Task: estimate the optB88-vdW result for orthorhombic Mo4SiCN2 (Pmm2, orthorhombic).
Answer: E_form -0.21 eV atom⁻¹

Task: estimate the BEEF-vdW result for MoAlB4 (Immm).
Answer: mean atomic volume 8.6 Å³ per atom

Q: What does PBEsol give for trigonal strontium ruthenium nickel oxide SrRuNiO6 (P312, trigonal)?
A: The E_form is -1.36 eV atom⁻¹.

Experiment gives Li3As (P63/mmc) a volume of 16.27 Å³/atom (diffraction).
Q: What does PET-OMAD-S (machine-learned potential) give for cubic trilithium arsenide (Fm-3m, cubic)?
A: The mean atomic volume is 14.0 Å³ per atom.

Q: What does PBEsol give for tetragonal yttrium cobalt silicide YCo2Si2 (I4/mmm, tetragonal) (in the unit cell of CaCo2Si2)?
A: The DOS within ~0.2 eV of E_F is 0.553 states/eV per atom.

Q: What does HSE06 give for hexagonal intermetallic YCu3Al2 (P6/mmm, hexagonal)?
A: The K_0 is 100 GPa.

Q: What does PBEsol give for hexagonal yttrium palladium arsenide YPdAs (P63mc, hexagonal)?
A: The E_form is -1.21 eV atom⁻¹.

Task: estimate the PBEsol result for VFeBi (P63/mmc).
Answer: DOS within ~0.2 eV of E_F 1.381 states/eV per atom, G_H 34.93 GPa, Hill Young's modulus E_H 96.75 GPa, stiffness matrix element C11 215.9 GPa, stiffness matrix element C12 157.1 GPa and stiffness matrix element C13 66.61 GPa

Q: What does LDA give for orthorhombic sodium indium iodide NaIn2I3 (Immm, orthorhombic) (biaxial ε_∥ = -3%, (010) plane) (remark: without LO-TO splitting)?
A: The top zone-centre optical mode is 172 1/cm.

Q: What does PBEsol give for Heusler ScNi2In?
A: The EPC constant λ is 0.315 and the conduction-electron mean free path at 300 K is 7.019 nm.

Task: estimate the r2SCAN result for monoclinic rubidium potassium gold arsenide RbKAuAs (P21/m, monoclinic).
Answer: electron band mass 0.34 mₑ

Q: What does r2SCAN give for Sc3In3AlGaN8 (P2/m)?
A: The average nearest-neighbor distance around Ga (CN = 6) is 2.204 Å and the average nearest-neighbor distance around Al (CN = 6) is 2.149 Å.

Task: estimate the PBEsol result for hexagonal sodium silver telluride NaAgTe (P63/mmc, hexagonal).
Answer: G_H 13.72 GPa, Hill Young's modulus E_H 35.88 GPa, stiffness matrix element C11 92.27 GPa, stiffness matrix element C12 53.17 GPa and stiffness matrix element C13 16.21 GPa

Task: estimate the PBEsol result for orthorhombic intermetallic Ca2Au (Cmce, orthorhombic) (+1% axial strain along [100] at fixed cross-section).
Answer: DOS within ~0.2 eV of E_F 0.788 states/eV per atom, strain-induced change in total energy 0.367 meV per atom and σ_uniaxial (tensile > 0) 0.430 GPa

Task: estimate the CHGNet 0.3.0 (machine-learned potential) result for monoclinic intermetallic TaMo5 (P2/m, monoclinic).
Answer: min. optical phonon freq. at Γ (imag. as negative) 62.77 1/cm

Q: What does HSE06 give for V6WSi (Pm-3)?
A: The theoretical electronic band gap is 0.00 eV.

Q: What does HSE06 give for orthorhombic intermetallic YPt2Zn3 (Imm2, orthorhombic)?
A: The DOS within ~0.2 eV of E_F is 0.282 states/eV per atom.

Q: What does SevenNet-l3i5 (machine-learned potential) give for tetragonal rubidium palladium fluoride Rb2PdF5 (P4/mmm, tetragonal) (biaxial ε_∥ = -2.4%, (100) plane)?
A: The mean atomic volume is 20.1 Å³ per atom.

Q: What does mBEEF give for orthorhombic zirconium orthogermanate (Cmmm, orthorhombic) (biaxial ε_∥ = -1.5%, (010) plane)?
A: The theoretical electronic band gap is 2.19 eV.

Q: What does SCAN give for rhombohedral scandium indium aluminum nitride ScInAl2N4 (R-3m, rhombohedral) (pressure: 2.5 GPa)?
A: The theoretical electronic band gap is 1.91 eV.

Task: estimate the PBEsol result for spinel CdGa2O4 (Fd-3m).
Answer: static dielectric constant ε_0 11.8

Task: estimate the BLYP result for tetragonal lanthanum tin antimonide LaSn2Sb (P4/mmm, tetragonal).
Answer: DOS within ~0.4 eV of E_F 0.664 states/eV per atom

Task: estimate the OFR2 result for orthorhombic hafnium tantalum niobium germanide Hf2TaNbGe2 (Immm, orthorhombic).
Answer: DOS within ~0.4 eV of E_F 0.480 states/eV per atom

Measurements on PbSe (Fm-3m) find a band gap of 0.27 eV (cubic, 300 K).
Task: estimate the r2SCAN+SOC result for rock-salt lead(II) selenide (remark: doubtful: the gap is so narrow that the bands may be crossed or inverted).
Answer: theoretical electronic band gap 0.09 eV